Calculated properties

Cs2NpBr6 in Fm-3m, No. 225
functional: MACE-MPA-0 (machine-learned potential)
remark: not the ground state
bulk modulus: 10 GPa

Ir7Hg in Fm-3m, on the lattice of Ir7In
functional: SG4
bulk modulus: 355 GPa

Ni6Al5Sn in Cmmm, No. 65
functional: DFT-PBEsol
bulk modulus: 168 GPa

CaYSeS in P4mm
functional: DFT-PBEsol
bulk modulus: 75 GPa

TaCoNi2Si5 in Imm2, No. 44
functional: PET-OMat-S (machine-learned potential)
bulk modulus: 158 GPa

MnGa2 in I4/mmm
functional: DFT-PBEsol
bulk modulus: 146 GPa

Ru7In3 in C2/m, No. 12
functional: DFT-PBEsol
bulk modulus: 221 GPa

NbP in I41md
functional: DFT-r2SCAN
bulk modulus: 195 GPa
expt.: bulk modulus = 207 GPa (synchrotron XRD in a diamond anvil cell)

InGaAl3Sb5 in R3m, No. 160, 21% unlike-species pairs, R3m ordering
functional: PET-MAD-S 1.6 (machine-learned potential)
bulk modulus: 48 GPa

Pt5Se6Te4 in P-3m1, No. 164
functional: r2SCAN+rVV10
bulk modulus: 52 GPa

MgCd2SeTe2 in Immm, No. 71
functional: SevenNet-0 (machine-learned potential)
bulk modulus: 50 GPa

SrAg2SnS3Se in P21, No. 4
functional: SevenNet-0 (machine-learned potential)
bulk modulus: 28 GPa